According to PET-OMAD-S (machine-learned potential), VHf2CN2 in Imm2 (-3% biaxial strain in the (010) plane) (remark: not the ground state) has an energy difference ΔE with respect to the unstrained lattice of 39.91 meV atom⁻¹ and an average of the two in-plane principal stresses (tension taken as positive) of -21.53 GPa.
According to HSE06@PBE, h-boron nitride in P63/mmc has a theoretical smallest direct gap of 4.857 eV. In the lab, BN (hexagonal (layered), P63/mmc) shows a smallest direct gap of 6.42 eV (film, 300 K, photocurrent excitation spectroscopy).
According to r2SCAN meta-GGA, NbMo2N3 in P-6 (-0.75% uniaxial strain along [0001]) has an electronic density of states near the Fermi level (within about 0.2 eV) of 0.759 states/eV per atom, an energy difference ΔE with respect to the unstrained lattice of 0.889 meV atom⁻¹ and a tension-positive uniaxial stress of -3.357 GPa.
At the SevenNet-0 (machine-learned potential) level, TiTaNb2Co8 in P3m1 shows a ΔHf of -0.24 eV/atom.
At the PBE+U level, GdCs3Cl6 in Fm-3m shows a unit-cell edge length a of 11.93 Å.
At the DFT-LDA level, GaMn2CrN in P4/mmm (-2% biaxial strain in the (001) plane) shows an electronic density of states near the Fermi level (within about 0.2 eV) of 0.947 states/eV per atom, a spin polarization near the Fermi level of 10.74 %, a highest spin magnetic moment among all atomic sites of 0.865 μB, an energy difference ΔE with respect to the unstrained lattice of 16.26 meV atom⁻¹ and an average of the two in-plane principal stresses (tension taken as positive) of -13.44 GPa.
At the PBE+D3 level, zinc-blende gallium mononitride in F-43m shows a volume per atom of 11.6 Å^3/atom. Measurements on GaN (P63mc) find a volume of 11.52 Å³/atom (diffraction).
According to r2SCAN meta-GGA, CuO (copper monoxide) in P4/nmm (remark: doubtful: it includes the strain energy of another functional's geometry) has a ΔHf of -0.57 eV/atom. In the lab, CuO (C2/c) shows a formation enthalpy of -156 kJ/mol (298 K).
At the PET-OMAD-S (machine-learned potential) level, Sr2Cu3O5 in Immm (-3% biaxial strain in the (100) plane, other dimensions held) shows an energy difference ΔE with respect to the unstrained lattice of 28.05 meV atom⁻¹ and an average of the two in-plane principal stresses (tension taken as positive) of -13.38 GPa.
At the DFT (PBE) level, zinc-blende aluminium antimonide shows a volumetric mass density of 4.081 g/cm3, a mean nearest-neighbour (NN) spacing of 2.699 Å, a unit-cell edge length a of 6.232 Å and a mean bond length between the Al site and its 4 nearest neighbours of 2.699 Å. In the lab, it shows a density of 4.28 g/cm³ and a = 6.136 Å (sphalerite, 298 K).
According to DFT (PBE), RbFe2S3 in Cmcm has a unit-cell edge length a of 9.177 Å, a lattice parameter b of 11.57 Å, a c-axis lattice parameter of 5.175 Å, a volumetric mass density of 3.546 g/cm3, a mean nearest-neighbour (NN) spacing of 2.359 Å and a shortest S–X distance (X in the first shell) of 2.134 Å. Measurements on RbFe2S3 (Cmcm) find a = 9.22, b = 11.243, c = 5.445 Å (diffraction, on the paper's own axes).
At the DFT (PBE) level, FeMn3La4Si4 in I-42m shows a theoretical E_gap of 0.00 eV.
According to PET-OMat-S (machine-learned potential), Pt3LiB in P6/mmm has a volume per atom of 14.6 Å^3/atom. As measured, Pt3LiB (P-62m) has a volume of 13.63 Å³/atom (diffraction).
At the PET-MAD-S 1.6 (machine-learned potential) level, PbSi5C6 in P3m1 (-0.8% biaxial strain in the (10-10) plane) shows a volume per atom of 11.5 Å^3/atom.
At the PBE+D3(BJ) level, PtTe in R-3m (-2% biaxial strain in the (0001) plane) shows an electronic density of states near the Fermi level (within about 0.2 eV) of 0.481 states/eV per atom, a Fermi-surface average of vF of 8.135 10⁵ m/s, an energy difference ΔE with respect to the unstrained lattice of 8.346 meV atom⁻¹ and an average of the two in-plane principal stresses (tension taken as positive) of -2.919 GPa.
According to AM05, NiCo3Sb3As5 in Pm has an electronic density of states near the Fermi level (within about 0.4 eV) of 0.406 states/eV per atom.